DFT results

1. GdAlO3 (Imma): DFT-PBE formation energy -3.24 eV per atom; vs observed: GdAlO3 (perovskite, Pnma): formation enthalpy = -1785 kJ/mol, or -3.7001 eV/atom (298 K)
2. AlYTeO6 (P312, no. 149): PBEsol, quasi-harmonic to first order mean linear thermal expansion at 300 K by PBEsol 5.1 10⁻⁶/K, mean linear thermal expansion from 300 to 1000 K by PBEsol 6.5 10⁻⁶/K, mean Grüneisen parameter at 300 K by PBEsol 0.92, thermal expansion along a at 300 K by PBEsol 4.7 10⁻⁶/K, thermal expansion along b at 300 K by PBEsol 4.7 10⁻⁶/K, thermal expansion along c at 300 K by PBEsol 5.8 10⁻⁶/K
3. aluminum tantalate (AlTaO4) (I4_1md, no. 109): DFT-PBE density 7.11 g/cm³, energy above competing phases 56 meV/atom, cohesive energy 6.88 eV/atom; vs observed: AlTaO4 (alumotantite, Pbcn): density = 7.47 g/cm³
4. FeNa2CsF6 (R-3, no. 148): r2SCAN+U largest atomic moment 4.10 μB, magnetisation 0.00 T, lead of parallel spins over the best other order -1 meV per magnetic atom
5. CuZr2As2 (P6_3/mmc, no. 194): DFT-PBEsol formation energy -0.87 eV per atom
6. Cs2SbBrCl4 (I4mm, no. 107): G0W0 from r2SCAN computed excess of the least direct gap over the band gap by G0W0, before the exciton 0.30 eV
7. gold(I) iodide (AuI) (P4_2/ncm, no. 138): r2SCAN+rVV10 density 8.43 g/cm³, energy above competing phases 4 meV/atom, cohesive energy 2.66 eV/atom; vs observed: density = 8.25 g/cm³ (tetragonal), cohesive energy = 501 kJ/mol (heats of formation)
8. IrYB (I4_1md, no. 109): DFT-r2SCAN volume 16.3 Å³ per atom
9. TiCdLi2O4 (I-42m, no. 121): r2SCANh volume 11.8 Å³ per atom
10. Bi2HgRa2 (Cmc2_1, no. 36): r2SCAN+rVV10 shear modulus 13.4 GPa, Young's modulus 34.6 GPa
11. potassium hexafluorostannate (K2SnF6) (P-3m1, no. 164): G0W0 with spin-orbit coupling computed band gap 10.41 eV
12. Bi2Ba4O (I4mm, no. 107): PBEsol, Reuss's bound at 300 K Reuss bulk modulus at 300 K by PBEsol 30.6 GPa
13. VMnSi4 (P4/mmm): DFT-r2SCAN magnetic moment 0.00 μB per atom
14. MoTaCa2O6 (P2_1/m, no. 11): r2SCAN+U formation energy -3.08 eV per atom
15. BiCaNa (F-43m, no. 216): DFT-r2SCAN computed band gap 1.55 eV
16. Li2BeH4 (I-42d): DFT-PBE formation energy -0.29 eV per atom
17. RhKCs2Br6 (P2_1/c, no. 14): DFT-PBE volume 36.9 Å³ per atom
18. IrNi2W (I-4m2, no. 119): DFT-PBE bulk modulus 281 GPa
19. lanthanum antimonide (LaSb) (P4/mmm, no. 123): DFT-HSE06 computed band gap 0.00 eV; vs observed: LaSb (NaCl type, Fm-3m): band gap = 0 eV (a metal, no gap)
20. ordered Ba0.5Sr0.5MnO3 (Fm-3m, no. 225): DFT-r2SCAN volume 11.4 Å³ per atom
21. LiBe2FeO4 (R-3m): r2SCAN+U computed least direct gap 2.82 eV
22. InKSe2 (R-3m, no. 166): r2SCANh computed least direct gap 2.38 eV, density 4.77 g/cm³, energy above competing phases 63 meV/atom; vs observed: InKSe2 (C2/c): optical gap = 2.71 eV (at an unstated temperature, from a Tauc plot of absorption, on a film)
23. K4As2O7Br2 (C2, no. 5): DFT-r2SCAN density 3.00 g/cm³, energy above competing phases 88 meV/atom, cohesive energy 3.67 eV/atom
24. Cs4PdPb4 (C2/c): DFT-r2SCAN density 6.09 g/cm³, energy above competing phases -1 meV/atom, cohesive energy 2.39 eV/atom